At the DFT-LDA level, antiperovskite Li3SeH shows a cell volume per atom of 11.3 Å3/atom. At the r²SCAN level, Ga3BNAs3 [No. 8] shows a cell volume per atom of 17.6 Å3/atom. At the HSE06+D3 level, C16H12Te2 [No. 14] shows a cell volume per atom of 12.3 Å3/atom. At the PET-OMat-S (machine-learned potential) level, Sr2SiS4 [No. 11] shows a cell volume per atom of 25.1 Å3/atom. According to MACE-MPA-0 (machine-learned potential), Mo2PbCaO8 [No. 82] has a cell volume per atom of 14.8 Å3/atom. At the DFT-LDA level, WNiSb2 [No. 194] shows a cell volume per atom of 18.0 Å3/atom. According to rev-vdW-DF2, Hf3Se5Te [R3] has a cell volume per atom of 25.9 Å3/atom. According to MACE-MPA-0 (machine-learned potential), Na2BrI [No. 166] (P2/m chemical order, 50% hetero-pairs) has a cell volume per atom of 31.2 Å3/atom. According to GGA-PBEsol, Ge4Sn4S2Te5Se [No. 10] has a cell volume per atom of 25.8 Å3/atom. According to r²SCAN, CaGa2Bi2 [P63/mmc] has a cell volume per atom of 30.0 Å3/atom. At the PET-MAD-S 1.6 (machine-learned potential) level, Si3As4 [No. 215] (uniaxial strain ∥ [111]: -1.5%) shows a cell volume per atom of 21.7 Å3/atom. According to optB86b-vdW, ZnLuGe [No. 194] has a cell volume per atom of 18.8 Å3/atom. According to GGA-PBEsol, MgSr2Te3 [No. 164] (P3m1 chemical order, 17% hetero-pairs) has a cell volume per atom of 32.5 Å3/atom. According to r²SCAN, Li2SiWO6 [No. 148] (R-3 chemical order, 100% hetero-pairs) has a cell volume per atom of 9.8 Å3/atom. According to r²SCAN, Ti3Sn2N5 [C2/m] (-1% biaxial strain in the (010) plane) has a cell volume per atom of 12.3 Å3/atom. At the PET-OMat-S+D3(BJ) (machine-learned potential) level, chalcopyrite AlAgS2 [No. 122] (+2% (100) biaxial strain) shows a cell volume per atom of 21.0 Å3/atom. In the lab, unstrained AlAgS2 (I-42d) shows a volume of 20.80 Å³/atom (diffraction). According to PET-OMat-S (machine-learned potential), Fe5PtPd2 [No. 65] has a cell volume per atom of 13.4 Å3/atom. At the HSE level, BC8 Si (uniaxial strain ∥ [001]: +1.2%) shows a cell volume per atom of 18.2 Å3/atom. Experimentally, unstrained Si (Ia-3) has a volume of 18.26 Å³/atom (diffraction). According to r2SCAN+D3(BJ)-ATM, C5H4I2OS2 [No. 15] has a cell volume per atom of 16.3 Å3/atom. According to r2SCAN-L, Fe2Ba2O5 [No. 123] (remark: not the ground state) has a cell volume per atom of 14.0 Å3/atom. According to GGA-PBEsol, MgInF5 [Immm] has a cell volume per atom of 13.8 Å3/atom. According to GGA-PBEsol, GaY2CaO [No. 123] has a cell volume per atom of 20.2 Å3/atom. According to PET-OMAD-S (machine-learned potential), Zr3GeO8 [No. 121] (uniaxial strain ∥ [001]: -0.8%) has a cell volume per atom of 10.8 Å3/atom. As measured, unstrained Zr3GeO8 (I-42m) has a volume of 10.91 Å³/atom (diffraction). According to rev-vdW-DF2, FeAs [No. 109] has a cell volume per atom of 13.9 Å3/atom. Experimentally, FeAs (Pnma) has a volume of 13.81 Å³/atom (diffraction). According to r²SCAN, RuMo2Nb3 [No. 65] has a cell volume per atom of 16.4 Å3/atom. According to GGA-PBEsol, InCuPd2 [No. 123] has a cell volume per atom of 15.0 Å3/atom. According to r²SCAN, Cu2Ni5Ti [No. 139] (-1.6% (001) biaxial strain) has a cell volume per atom of 11.0 Å3/atom. At the vdW-DF3-opt2 level, LaSO [No. 64] shows a cell volume per atom of 19.3 Å3/atom. Experiment gives it a volume of 19.43 Å³/atom (diffraction). According to MACE-MPA-0+D3(BJ) (machine-learned potential), rock-salt YN [Fm-3m] (-0.8% biaxial strain in the (110) plane) has a cell volume per atom of 14.3 Å3/atom. Experiment gives unstrained YN (Fm-3m) a volume of 14.50 Å³/atom (diffraction). At the HSE level, Ni2YbAs2 [No. 139] shows a cell volume per atom of 16.0 Å3/atom. At the GGA-PBEsol level, Cu3V2Ti2 [No. 156] shows a cell volume per atom of 13.1 Å3/atom. At the r²SCAN level, AgY3As2Te2 [P-4m2] shows a cell volume per atom of 31.8 Å3/atom.